* Li2HgCl4 (lithium mercury chloride) (space group P-42m): r2SCAN+rVV10 formation enthalpy -1.52 eV per atom
* TlTi2(PO4)3 (space group R-3c): r²SCAN 3p-projected electron count per P site in the occupied bands 1.0, phosphorus 3p band centre (filled states only, valence band top at zero) -5.35 eV, 2p-projected electron count per O site in the occupied bands 5.0, oxygen 2p band centre (filled states only, valence band top at zero) -3.01 eV
* ZrNb2P (zirconium niobium phosphide) (space group Cmcm): r²SCAN 44 component of the elastic stiffness tensor in Voigt notation 102 GPa, 55 component of the elastic stiffness tensor in Voigt notation 113 GPa, 66 component of the elastic stiffness tensor in Voigt notation 87.6 GPa
* Ni8Ge2As (space group C2/m): r²SCAN 4s-projected electron count per As site in the occupied bands 1.6, occupied As 4s band center relative to the Fermi level -12.96 eV, 4p-projected electron count per As site in the occupied bands 3.8, occupied As 4p band center relative to the Fermi level -5.59 eV
* BiGaAl2O6 (bismuth gallium aluminum oxide) (space group C2/c): r²SCAN electric field gradient (EFG) Vzz at bismuth nuclei 30.0 ×10²¹ V/m², quadrupole asymmetry parameter for bismuth 0.01, Bi NQCC (absolute value) 306 MHz, Bi NQR frequency ν_NQR (highest line) 51.0 MHz, electric field gradient (EFG) Vzz at gallium nuclei -10.9 ×10²¹ V/m², quadrupole asymmetry parameter for gallium 0.64
* Tb-Cd compound TbCd3 (space group Cmcm): r²SCAN average QTAIM charge of Tb 1.42 e, average QTAIM charge of Cd -0.47 e
* Ba-Pd-Pt-Ga compound Ba2PdPt3Ga4 (space group P-4m2): r²SCAN hyperbolic window width 0.00 eV, mean ε2 over 800–2500 nm (interband only, no Drude term) 38
* YSnSi (yttrium tin silicide) (space group Cmcm): r²SCAN shear elastic modulus 46.4 GPa, elastic modulus (E) 115 GPa, Poisson's coefficient ν 0.24, volumetric mass density 5.60 g/cm^3, bulk modulus under hydrostatic loading 69.5 GPa, universal anisotropy factor AU 0.87
* Sc-Ni-In compound ScNi8In3 (space group P3m1): r²SCAN 5p-projected electron count per In site in the occupied bands 2.4, occupied In 5p band center relative to the Fermi level -4.17 eV
* Ag5Al6 (space group C2/m): r²SCAN ε1 at 633 nm -26, imaginary part of the dielectric function at 633 nm 27
* Sr-In-Bi compound Sr2In3Bi2 (space group C2/m): r2SCAN+rVV10 11 component of the elastic stiffness tensor in Voigt notation 62.0 GPa, 12 component of the elastic stiffness tensor in Voigt notation 31.0 GPa, 13 component of the elastic stiffness tensor in Voigt notation 16.5 GPa, 22 component of the elastic stiffness tensor in Voigt notation 47.0 GPa, 23 component of the elastic stiffness tensor in Voigt notation 31.1 GPa, 33 component of the elastic stiffness tensor in Voigt notation 64.9 GPa
* KNa2NpCl6 (space group R3): r2SCAN+rVV10 magnitude of the Np spin magnetic moment with spin-orbit coupling 3.56 μ_B, net spin moment with SOC 3.88 μB per formula unit
* CdTiO3 (space group Pmc21): HSE06 theoretical minimum direct band gap 3.97 eV, theoretical electronic band gap Eg with SOC included 3.96 eV; vs experimental value: CdTiO3 (Pnma): band gap 2.8 eV (powder, diffuse reflectance)
* LaMg11Al (space group C2/m): r²SCAN electric field gradient (EFG) Vzz at lanthanum nuclei 2.94 ×10²¹ V/m², quadrupole asymmetry parameter for lanthanum 0.22, La NQCC (absolute value) 14.6 MHz, La NQR frequency ν_NQR (highest line) 3.12 MHz, electric field gradient (EFG) Vzz at aluminum nuclei -0.74 ×10²¹ V/m², quadrupole asymmetry parameter for aluminum 0.54
* Cu4BaSeS2 (space group P4/mmm): r2SCAN + spin-orbit coupling spin-orbit-induced spin splitting in the valence band 0.00 meV, coefficient α of the SOC-induced valence-band spin splitting 0.00 eV Å, conduction-band spin splitting Δc 0.00 meV, spin-splitting coefficient αCB 0.00 eV Å
* TiNbZn2 (space group P4/mmm): r²SCAN bare plasma frequency ωpl 4.14 eV, √⟨v_F²⟩ 4.16 ×10⁵ m/s, ρλ 12.9 ×10⁻¹⁶ Ω m², ωp,min 3.13 eV, plasma frequency along the direction where it is highest 4.57 eV, best-axis ρλ 10.8 ×10⁻¹⁶ Ω m²